DFT results

crystal; symmetry; system; method; result; experiment
KNaS; P4/nmm, #129; -; PBEsol; effective mass of electrons 0.29 m_0; -
NiAs-type BaO; -; -; r²SCAN; "lowest Γ-point phonon frequency excluding acoustic modes (imaginary reported as negative) 79.18 cm^-1; average lattice thermal conductivity at room temperature 4.652 W/mK; lattice contribution to the thermal conductivity normal to the c axis at room temperature 4.372 W/mK; κL along the c axis at room temperature 5.211 W/mK; mean κ_lat of the monoisotopic crystal at room temperature 4.664 W/mK"; BaO (Fm-3m): thermal conductivity 3 W/(m K) (ceramic, 298 K), thermal conductivity 2.3 W/(m K) (300 K)
TlGaMgSe2Te2; C2, #5; -; r2SCAN+rVV10; volume per atom 30 A^3/atom; -
Al3NiRu2; P-3m1, #164; +4.5% biaxial strain in the (0001) plane, other dimensions held; PBEsol; lowest Γ-point phonon frequency excluding acoustic modes (imaginary reported as negative) 147.5 cm^-1; -
AlLiK2H6; Fm-3m, #225; -; PBEsol; calculated minimum vertical band gap 2.883 eV; -
Si2CGe; P3m1, #156; +0.8% biaxial strain in the (0001) plane; r²SCAN; "mean density of states in a window of roughly ±0.2 eV centred on EF 0.172 states/eV per atom; mean Fermi velocity ⟨vF⟩ 4.437 10⁵ m/s; Drude ħω_p (rms average over x, y and z) 2.500 eV; intraband plasma energy for polarisation parallel to the basal plane 2.794 eV; (ρλ)_avg over directions 36.60 10⁻¹⁶ Ω m²; ρλ figure of merit for basal-plane transport 29.96 10⁻¹⁶ Ω m²"; -
ordered Hf0.75Ti0.25O2; C2/m, #12; -2.4% biaxial strain in the (001) plane, other dimensions held; r²SCAN; "lowest Γ-point phonon frequency excluding acoustic modes (imaginary reported as negative) 70.74 cm^-1; orientationally averaged electronic relative permittivity εr,∞ 4.946; static refractive index n(0) averaged over directions 2.224"; -
Zn2MgSr; R-3m, #166; -; MACE-MPA-0 (machine-learned potential); ΔHf -0.2 eV atom⁻¹; -